Measurements on Mg0.5Zn0.5O (alloy) find a band gap of 4.5 eV (film).
Task: estimate the GW (G0W0@PBEsol) result for trigonal MgZnO2 (space group P3m1) (uniaxial strain ε = +3% along [11-20]).
Answer: calculated bandgap 3.4 eV

Measurements on HfO2 (Fm-3m) find a volume of 11.15 Å³/atom (diffraction).
Task: estimate the PET-OMat-S (machine-learned potential) result for cubic HfO2 (space group Fm-3m).
Answer: V/N 11 Å^3/atom

Q: What does revTPSS give for KTaSe3 (space group Pm-3m)?
A: The electronic density of states near the Fermi level (within about 0.2 eV) is 0.410 states/eV per atom.

Task: estimate the PET-MAD-S 1.6 (machine-learned potential) result for PbHgF3 (space group R3c).
Answer: elastic stiffness constant C44 10.21 GPa

Q: What does DFT (PBE) give for MgCdZn2O4 (space group P3m1) (+0.75% biaxial strain in the (0001) plane)?
A: The V/N is 14 Å^3/atom.

Task: estimate the DFT (PBEsol) result for HfSn3O8 (space group I-42m) (at 7.5 GPa).
Answer: m_e* 0.24 m_0

When PbS (NaCl type, Fm-3m) is measured, the band gap is 0.42 eV.
Task: estimate the rev-vdW-DF2 result for zinc-blende lead sulphide.
Answer: calculated bandgap 0.7 eV

Task: estimate the rVV10 result for SnSTe (space group P-6m2) (on the lattice of WSTe).
Answer: electronic density of states near the Fermi level (within about 0.4 eV) 0.510 states/eV per atom

Q: What does DFT (PBEsol) give for orthorhombic RuCo6 (space group Cmcm)?
A: The electronic density of states near the Fermi level (within about 0.4 eV) is 1.452 states/eV per atom, the near-E_F spin polarization is -27.35 % and the largest atomic spin magnetic moment is 1.632 Bohr magnetons.

Q: What does HSE06@PBE give for alpha-trilithium nitride (+1% axial strain along [0001] at fixed cross-section)?
A: The calculated lowest direct bandgap is 2.232 eV.

Q: What does PW91 give for monoclinic Ga3Al3As2Sb4 (space group Cm)?
A: The directionally averaged hole effective mass (harmonic mean) is 0.131 m_0.

Q: What does WC give for BaAu2Se2 (space group I4/mmm)?
A: The lowest ω_opt(Γ) (< 0 if imaginary) is -31.63 cm⁻¹.

Task: estimate the r2SCAN meta-GGA result for 2H-copper indium oxide (space group P63/mmc) ([11-20]–[0001] shear strain: +2.4%).
Answer: energy relative to the unstrained structure 0.458 meV atom⁻¹ and shear stress σ_s 0.452 GPa

Task: estimate the r2SCAN+rVV10 result for PbSnO2S (space group P4/mmm) (at 3 GPa).
Answer: electronic density of states near the Fermi level (within about 0.2 eV) 0.015 states/eV per atom

Task: estimate the PBE+U result for cubic MnCoNi4O8 (space group F-43m).
Answer: V/N 10 Å^3/atom

Task: estimate the MACE-MPA-0+D3(BJ) (machine-learned potential) result for monoclinic MgZn2O3 (space group Cm) (biaxially strained by +2% in the (010) plane).
Answer: energy relative to the unstrained structure 5.507 meV atom⁻¹ and mean biaxial stress (tension positive) 3.715 GPa

Task: estimate the HSE06+D3(BJ) result for hexagonal Gd2O3 (space group P-3m1).
Answer: net magnetic moment μ 2.8 Bohr magnetons per atom

Task: estimate the r2SCAN meta-GGA result for Si5GeN8 (space group Cc) (+1% biaxial strain in the (001) plane).
Answer: unit-cell parameter a 7.883 angstrom, cell parameter along the b axis 13.70 angstrom, c-axis length 5.645 angstrom, density ρ 3.543 g/cm³, mean nearest-neighbor separation 1.741 angstrom and minimum first-shell distance around N 1.719 angstrom

Q: What does DFT (PBE) give for tetragonal BaSrZrNbO6 (space group P4mm) (biaxially strained by +2.4% in the (100) plane) (remark: doubtful)?
A: The longest Sr bond length in the first coordination shell is 2.974 angstrom.

Q: What does r2SCAN meta-GGA give for cubic Mo3Pt (space group Pm-3m)?
A: The electronic density of states near the Fermi level (within about 0.2 eV) is 0.758 states/eV per atom.

Q: What does DFT (PBEsol) give for tetragonal RbBa4Sb3O (space group I4/mcm)?
A: The heat of formation is -1.5 eV/atom.

Q: What does DFT (PBEsol) give for rhombohedral LiBiS3 (space group R-3c) (remark: doubtful: it relaxed to a cell whose proportions differ from the given one's by over 8%)?
A: The electronic density of states near the Fermi level (within about 0.2 eV) is 0.648 states/eV per atom.

Q: What does DFT (PBEsol) give for rhombohedral MgZnSn2O6 (space group R3)?
A: The elastic stiffness constant C13 is 89.57 GPa, the elastic stiffness constant C33 is 219.0 GPa, the elastic stiffness constant C44 is 49.36 GPa, the Voigt-Reuss-Hill Poisson ratio ν_VRH is 0.320, the polycrystalline longitudinal elastic wave velocity v_l is 6.239 km/s and the shear sound speed (polycrystalline) is 3.207 km/s.

Task: estimate the PET-OMat-S (machine-learned potential) result for cubic TaW2Nb (space group F-43m).
Answer: lowest ω_opt(Γ) (< 0 if imaginary) 151.0 cm⁻¹